| crystal | symmetry | case | functional | remark | result | experimental value |
|---|---|---|---|---|---|---|
| TaW₃ | Immm, No. 71 | - | r2SCAN meta-GGA | - | bulk modulus 290 GPa | - |
| AgCr₅S₈ | P2₁/m, No. 11 | - | r2SCAN meta-GGA | - | volume 18.2 Å³ per atom | - |
| MgGa₂GeN₄ | I4̄2m, No. 121 | - | G0W0@HSE06 | - | least direct gap by G0W0 from HSE06 4.09 eV; excess of the least direct gap over the band gap by G0W0 from HSE06 0.00 eV | - |
| NdMnSi₂ | Cmcm, No. 63 | - | r2SCAN meta-GGA | - | bulk modulus 85 GPa | - |
| zinc-blende cobalt mononitride | - | - | r2SCAN meta-GGA | - | net magnetic moment 0.34 μB per atom | - |
| Na₃BiZn₂O₆ | C2/m, No. 12 | - | the RPA on the volume (on PBEsol's orbitals) | - | volume by the RPA 11.71 Å³ per atom | - |
| PtGeSe | Pca2₁, No. 29 | - | HSE06 hybrid DFT | - | formation energy -0.67 eV per atom | - |
| Fe₈Al (2 1 0) | I4/mmm, No. 139 | - | r2SCAN meta-GGA | - | surface energy 2.40 J/m² | - |
| triclinic niobium trisulfide | - | - | HSE06 hybrid DFT | - | calculated band gap 1.09 eV | band gap = 1.0 eV (photoconduction edge) |
| LiScGe | P4/nmm, No. 129 | - | r2SCAN meta-GGA | - | bulk modulus 64 GPa | - |
| Pr₂SnSi₂Se₈ | Cc, No. 9 | - | r2SCAN meta-GGA | 4f moments left out | net magnetic moment 0.00 μB per atom | - |
| ZnMoN₂ (101̄0) | P6₃mc, No. 186 | - | r2SCAN meta-GGA | - | surface energy 2.60 J/m² | - |
| BaCaPb | Pnma, No. 62 | - | HSE06 with spin-orbit coupling | - | excess of the least direct gap over the band gap by HSE06 with spin-orbit coupling 0.06 eV; narrowing of HSE06's band gap by spin-orbit coupling 0.22 eV | - |
| Mg₄PdPt | I422, No. 97 | - | r2SCAN meta-GGA | - | mass that the first step gives off as Mg 6.1 % | - |
| MnCo₅Ga₂ | P4/mmm, No. 123 | - | r2SCAN meta-GGA | - | volume 11.6 Å³ per atom | - |
| SrCaP₂ (101̄1) | P6̄2m, No. 189 | - | r2SCAN+rVV10 | - | surface energy 0.98 J/m² | - |
| BiInO3 | Pna21 | - | HSE06 hybrid DFT | - | calculated band gap 4.15 eV | - |
| Hf₃Se₄ | P6₃/m, No. 176 | - | the RPA on formation and cohesion (on r2SCAN's orbitals) | - | formation energy by the RPA -1.32 eV per atom; cohesive energy by the RPA 5.39 eV per atom | - |
| wurtzite-derived beryllium silicon nitride | - | - | diffusion Monte Carlo on cohesion (with LDA's fixed nodes, against r2SCAN) | - | correction by diffusion Monte Carlo to the cohesive energy -0.04 eV per atom | - |
| rock-salt GaP | Fm-3m | - | r2SCAN meta-GGA | - | bulk modulus 99 GPa | GaP (cubic, F-43m): bulk modulus = 89 GPa |
| CsK(OH)₂ | I4/mcm, No. 140 | - | r2SCAN+rVV10 | - | bulk modulus 25 GPa | - |
| SrCeN₂ | R3̄m, No. 166 | - | HSE06 hybrid DFT | - | calculated least direct gap 2.12 eV | - |
| dinickel boride (3 3 2) | I4/mcm, No. 140 | no spin | r2SCAN meta-GGA | - | surface energy 2.54 J/m² | - |
| FePd6Bi | P4/mmm | (001) surface | r2SCAN meta-GGA | - | surface energy 1.17 J/m² | - |